First-principles data

LDA run on S (space group P3121) finished: bulk modulus B0 = 24 GPa; vs experiment: S (Fddd): bulk modulus = 7.8 GPa (298 K)
PET-OMat-S (machine-learned potential) run on AgIn4AuSn4 (space group C2) finished: bulk modulus B0 = 46 GPa
PET-OMat-S (machine-learned potential) run on rock-salt CrN (space group Fm-3m) (remark: not the ground state) finished: bulk modulus B0 = 201 GPa; vs experiment: bulk modulus = 257 GPa (powder, 300 K, synchrotron X-ray diffraction in a large-volume press)
r²SCAN+D3(BJ) run on antifluorite Li2S (space group Fm-3m) finished: bulk modulus B0 = 44 GPa; vs experiment: bulk modulus = 52 GPa
SevenNet-l3i5 (machine-learned potential) run on SnGeSi2O8 (space group P2/m) finished: bulk modulus B0 = 229 GPa
PBE run on Sr2HfSnO6 (space group C2/m) finished: bulk modulus B0 = 147 GPa
PET-OMAD-S (machine-learned potential) run on ordered Hf0.5Ti0.5C (space group P4/mmm) finished: bulk modulus B0 = 248 GPa
PET-OMAD-S (machine-learned potential) run on YGa2AlN4 (space group P2/m) finished: bulk modulus B0 = 187 GPa